With r²SCAN, we obtain for CHf<sub>2</sub>N<sub>3</sub>Ti<sub>2</sub> (space group Cm) (biaxially strained by +1.6% in the (001) plane, cell otherwise fixed) an electronic density of states near the Fermi level (within about 0.2 eV) of 0.365 states/eV per atom, an energy relative to the unstrained structure of 10.66 meV/atom and an average of the two in-plane principal stresses (tension taken as positive) of 9.768 GPa.
Calculations on BaO<sub>2</sub>Sn (space group P4mm) with r²SCAN yield a polycrystalline shear modulus in the Voigt-Reuss-Hill approximation of 23.39 GPa, an aggregate Young's modulus Y (VRH) of 60.47 GPa, a C<sub>11</sub> of 96.28 GPa, a C<sub>12</sub> of 87.43 GPa and a C<sub>13</sub> of 44.06 GPa.
Calculations on CdO<sub>2</sub>Sn (space group I4mm) (at the lattice parameters of MgSnO<sub>2</sub>) with LDA yield a calculated minimum direct band gap of 0.981 eV.
With PBE, we obtain for Li2TaOsO6 (space group R3) a N(E<sub>F</sub>) of 0.475 states/eV per atom, a spin polarisation of the electronic states near the Fermi level of 52.48 % and a maximum spin magnetic moment on a single atom of 1.323 μ_B.
With PBE, we obtain for a sheet of CoC2N2S2 (+1% biaxial strain in its plane) a net magnetization of 0.1 μB/atom.
Calculations on Nb<sub>2</sub>S<sub>7</sub>Sr<sub>3</sub> (space group C2/m) with PBEsol yield an E<sub>f</sub> of -1.5 eV/atom.
With PBE+D3(BJ), we obtain for selenium (space group Pmma) (biaxially strained by +3% in the (001) plane, cell otherwise fixed) (remark: doubtful) an energy relative to the unstrained structure of 19.91 meV/atom.
With MACE-MPA-0 (machine-learned potential), we obtain for Cu2ZnSnS4 (space group I-42m) (-2% uniaxial strain along [001]) a V/N of 20 Å³/atom. Measurements on unstrained Cu2ZnSnS4 (I-4) find a volume of 20.02 Å³/atom (293 K, diffraction).
Calculations on CdIMgP (space group P3m1) with GW (G₀W₀@PBE) yield a calculated minimum direct band gap of 1.129 eV.
Calculations on InGa3Al2N6 (space group Pm) (+1% uniaxial strain along [010]) with PBEsol yield an electron effective mass of 0.18 m₀.
Calculations on PbSi<sub>5</sub>Sn<sub>2</sub> (space group P-42m) (at the lattice parameters of Sn<sub>2</sub>GeSi<sub>5</sub>) with SevenNet-0 (machine-learned potential) yield a C<sub>44</sub> of 14.83 GPa, a Poisson's ratio from the Hill-averaged bulk and shear moduli of 0.437, a v<sub>L</sub> (polycrystal) of 4.413 km/s, a polycrystalline transverse sound velocity of 1.472 km/s and a Debye temperature Θ<sub>D</sub> from the average sound velocity of 173.3 K.
With r²SCAN, we obtain for BaSrNiWO₆ (space group F4̄3m, #216) (+1.6% uniaxial strain along [001], other dimensions held) a maximum spin magnetic moment on a single atom of 1.700 μ_B, an energy relative to the unstrained structure of 2.065 meV/atom and a σ (uniaxial, tension positive) of 3.531 GPa.
With rev-vdW-DF2, we obtain for NbTe<sub>8</sub>W<sub>3</sub> (space group Pmm2) a V/N of 26 Å³/atom.
Calculations on cadmium chloride (space group R-3m) (+1.5% isotropic strain within the (0001) plane) with LDA yield an energy relative to the unstrained structure of 2.240 meV/atom and an average of the two in-plane principal stresses (tension taken as positive) of 1.011 GPa.
Calculations on TiCr2Ge6 (space group C222) (-4.5% biaxial strain in the (001) plane) with BLYP yield a maximum spin magnetic moment on a single atom of 1.186 μ_B, an energy relative to the unstrained structure of 34.60 meV/atom and an average of the two in-plane principal stresses (tension taken as positive) of -9.070 GPa.
Calculations on HO<sub>2</sub>Sc (space group Cmc2<sub>1</sub>) with r2SCAN+D3(BJ) yield a ρ<sub>calc</sub> of 3.093 g cm⁻³, a mean nearest-neighbour distance of 1.536 Å, a cell parameter a of 3.249 Å, a cell parameter along the b axis of 12.78 Å, a cell parameter along the c axis of 4.033 Å and a shortest Sc–X distance (X any atom) of 2.075 Å. Measurements on HO2Sc (orthorhombic, Cmcm) find a density of 3020 kg/m³, or 3.02 g/cm³.
With PET-OMat-S (machine-learned potential), we obtain for ScAlBi2 (space group R3m) a lowest q = 0 optical phonon frequency ν<sub>opt</sub> (minus sign if imaginary) of 19.62 cm⁻¹.
Calculations on PbSiBr6 (space group C2) with PBE+D3(BJ) yield a V/N of 33 Å³/atom.
With LDA, we obtain for Al<sub>2</sub>La<sub>2</sub>O<sub>9</sub>Y<sub>2</sub> (space group P3m1) (remark: doubtful) a hole effective mass m<sub>h</sub>* harmonically averaged over directions of 8.921 m₀.
Calculations on cubic RbNiF3 (space group Pm-3m) with RPBE yield a bulk elastic modulus of 69 GPa.
With GFN1-xTB (tight binding), we obtain for ordered Ge<sub>0.25</sub>Si<sub>0.75</sub> (space group P3m1) (+1.2% isotropic strain within the (0001) plane) an electron effective mass of 0.31 m₀.
With LDA, we obtain for ordered Mg<sub>0.25</sub>Cd<sub>0.75</sub>S<sub>0.5</sub>Se<sub>0.5</sub> (space group P3m1) a calculated energy gap of 0.7 eV.
Calculations on cobalt aluminide (space group R-3m) with LDA yield an E<sub>f</sub> of -0.3 eV/atom. Experiment gives CoAl (ξ) a formation enthalpy of -110 kJ/mol.
Calculations on rock-salt erbium antimonide with r²SCAN (remark: without LO-TO splitting) yield a maximum zone-center phonon frequency (no LO-TO splitting) of 141 cm⁻¹.